C2H2F3KO4S (P21/c): theory against experiment

Volume. Calculations give 13.2 Å³/atom with r²SCAN+rVV10. In the lab it is 13.96 Å³/atom (130 K, diffraction).